| compound | symmetry | method | cell volume per atom [Å3/atom] | expt. |
|---|---|---|---|---|
| CsKAgF6 | Cm | DFT (r2SCAN) | 17.4 | - |
| BaSb2O4 | C2/c | r2SCAN+rVV10 | 17.5 | - |
| NaAg2F6 | P1 | DFT (r2SCAN) | 15.4 | - |
| CeFe2CP | Cmcm | DFT (r2SCAN) | 13.8 | - |
| Ra3In2O5Cl2 | I4/mmm | DFT (r2SCAN) | 19.9 | - |
| NaLiCrAs | P4/nmm | DFT (r2SCAN) | 16.7 | - |
| Cr3O2F4 | P41212 | r2SCAN+rVV10 | 11.0 | - |
| barium zinc fluoride | Cmc21 | DFT (r2SCAN) | 14.8 | volume = 14.85 Å³/atom (295 K, diffraction) |
| KAgSe | P63/mmc | HSEsol | 26.6 | KAgSe (P4/nmm): volume = 25.84 Å³/atom (diffraction) |
| ordered K1.5Na0.5S | P4/nmm | HSEsol | 30.0 | - |
| ordered Mg0.5Zn0.5S | I-42d | DFT (PBE) | 21.6 | - |
| MgHAsO4 | P21/c | r2SCAN+D3 | 8.3 | - |
| MnCoRhGe | F-43m | DFT (r2SCAN) | 12.8 | - |
| CsInSn2Te6 | P1 | HSEsol | 40.2 | - |
| dicalcium ferrite | Pmmm | r2SCAN+U | 12.1 | Ca2Fe2O5 (Pnma): volume = 12.38 Å³/atom (diffraction) |
| Sn3Ge2Sb2Te8 | P-3m1 | r2SCAN+rVV10 | 30.6 | - |